{"formula": "tetragonal HfTiNbAu intermetallic", "sg": "No. 99", "xc": "SevenNet-l3i5 (machine-learned potential)", "remark": "doubtful: it relaxed to a cell whose proportions differ from the given one's by over 8%", "volume per atom [A^3/atom]": 18.9}
{"formula": "trigonal Pt2CuGa2 intermetallic", "sg": "No. 164", "xc": "WC", "DOS near EF (about ±0.2 eV) [states/eV per atom]": 0.375}
{"formula": "BaPt4In", "sg": "F-43m", "xc": "PET-OMat-S (machine-learned potential)", "volume per atom [A^3/atom]": 20.3}
{"formula": "BaCo2Ge2", "sg": "I4/mmm", "xc": "PBEsol", "remark": "without LO-TO splitting", "highest Γ-point phonon frequency [1/cm]": 305}
{"formula": "CdAlAsSe", "sg": "R3m", "case": "-1% biaxial strain in the (0001) plane", "xc": "PET-OMat-S (machine-learned potential)", "volume per atom [A^3/atom]": 25.9}
{"formula": "orthorhombic WMo2 intermetallic", "sg": "No. 65", "xc": "HSE06", "remark": "doubtful: it includes the strain energy of another functional's geometry", "E_form [eV per atom]": 0.00}
{"formula": "SrZrPb2O7", "sg": "C2", "xc": "r2SCAN", "conduction-band effective mass [mₑ]": 0.39}
{"formula": "GePbCSn", "sg": "P-4m2", "xc": "r2SCAN", "E_form [eV per atom]": 0.76}
{"formula": "trigonal B4N2PAs", "sg": "No. 156", "case": "[11-20], [0001] shear strain component = +0.75%", "xc": "PET-MAD-S 1.6 (machine-learned potential)", "remark": "without LO-TO splitting", "highest Γ-point phonon frequency [1/cm]": 1007}
{"formula": "PtRh3", "sg": "Pmm2", "xc": "HSE06", "E_form [eV per atom]": 0.11}
{"formula": "tetragonal Rb2TeO4", "sg": "No. 121", "xc": "SevenNet-0+D3(BJ) (machine-learned potential)", "volume per atom [A^3/atom]": 29.3}
{"formula": "tetragonal Ba2Cu2CoO2S2", "sg": "No. 139", "case": "external pressure of 3 GPa", "measured": "Ba2Cu2CoO2S2 (I4/mmm) at ambient pressure: ordered moment = 4.45 μB (for Co, powder neutron diffraction)", "xc": "HSE06", "maximum site-projected spin moment [μB]": 2.422}
{"formula": "trigonal Hg2Cd4SeTe5", "sg": "No. 156", "xc": "LDA", "E_form [eV per atom]": -0.31}
{"formula": "rock-salt ZnO", "case": "+1% strain along [001], no Poisson relaxation", "measured": "unstrained ZnO (wurtzite, P63mc): band gap = 3.2 eV", "xc": "TASK", "computed energy gap [eV]": 2.31}
{"formula": "monoclinic BaSrScSbO6", "sg": "No. 8", "xc": "PBEsol", "remark": "doubtful", "direction-averaged hole mass mh (harmonic mean) [mₑ]": 1.675}
{"formula": "rhombohedral indium aluminum arsenide In2Al5As7", "sg": "No. 160", "xc": "PET-MAD-S 1.6 (machine-learned potential)", "E_form [eV per atom]": -0.53}